zirconium molybdenum germanide Zr2MoGe2 (P4/mbm)
functional: hybrid DFT (HSE06)
computed energy band gap: 0.00 eV

D022-MgAl3
functional: DFT (r2SCAN)
bulk modulus B: 75 GPa

intermetallic MnAu3Ga (P21/m), NM calculation
functional: hybrid DFT (HSE06)
V/N: 16.1 Å^3/atom

intermetallic MnW5 (Cmmm), AFM, alternating (110) planes
functional: DFT (r2SCAN)
electronic density of states near the Fermi level (within about 0.4 eV): 0.664 states/eV per atom
highest spin moment of any atom: 2.587 μ_B

intermetallic Nb5Ag3 (Cmm2)
functional: DFT-PBEsol
electronic density of states near the Fermi level (within about 0.2 eV): 0.797 states/eV per atom

ordered Hg0.4Cd0.6S0.6Se0.4 (Imm2)
functional: hybrid DFT (HSE06)
crystallographic density Dx: 6.081 g cm⁻³
average nearest-neighbor distance ⟨dNN⟩: 2.590 angstrom
a-axis lattice constant: 4.252 angstrom
b-axis length: 4.252 angstrom
length of lattice vector c: 29.99 angstrom
avg. NN distance at the Hg site (4 neighbors): 2.598 angstrom

Zr2Ta3Cr (R-3m), +2.4% uniaxial strain along [1-100]
functional: DFT-PBEsol
V/N: 18.6 Å^3/atom

Ti3TaC2N2 (R-3m)
functional: PBEsol+DMFT
largest screened d-shell local moment in the paramagnetic phase: 0.100 μ_B
max. d-shell μ_inst: 1.483 μ_B
quasi-particle mass in units of the bare band mass: 1.122

CaZn (P4/mmm)
functional: SevenNet-l3i5 (machine-learned potential)
structural energy difference relative to the Cmcm form: 14.31 meV/atom

TaNbCN (P21/m)
functional: DFT (r2SCAN)
V/N: 11.1 Å^3/atom

magnesium strontium uranium oxide Mg2SrUO6 (R-3)
functional: DFT (r2SCAN)
crystallographic density Dx: 5.606 g cm⁻³
average nearest-neighbor distance ⟨dNN⟩: 2.069 angstrom
a-axis lattice constant: 5.638 angstrom
length of lattice vector c: 15.18 angstrom
avg. NN distance at the Mg site (3 neighbors): 2.014 angstrom

intermetallic V2Cr3 (I4/mmm), (001) biaxial strain, ε∥ = -3%, ε⊥ = 0
functional: LAK
electronic density of states near the Fermi level (within about 0.2 eV): 0.603 states/eV per atom

intermetallic ZrCrW (P-4m2)
functional: DFT (r2SCAN)
crystallographic density Dx: 10.78 g cm⁻³
average nearest-neighbor distance ⟨dNN⟩: 2.670 angstrom
a-axis lattice constant: 5.251 angstrom
length of lattice vector c: 7.309 angstrom
avg. NN distance at the Zr site (16 neighbors): 3.097 angstrom

Cu3Au-type VPt3
functional: DFT-PBEsol
a-axis lattice constant: 3.868 angstrom
crystallographic density Dx: 18.25 g cm⁻³
average nearest-neighbor distance ⟨dNN⟩: 2.735 angstrom
d_min(V–first shell): 2.735 angstrom
maximum distance from V to its first-shell neighbors: 2.735 angstrom
expt.: a = 3.87 Å (diffraction)

NaMg2AlSeS3 (Cm), +2% biaxial strain in the (010) plane, other dimensions held
functional: hybrid DFT (HSE06)
computed energy band gap: 3.90 eV

rhombohedral gallium fluoride
functional: DFT-PBEsol
total (electronic + ionic) dielectric constant: 6.5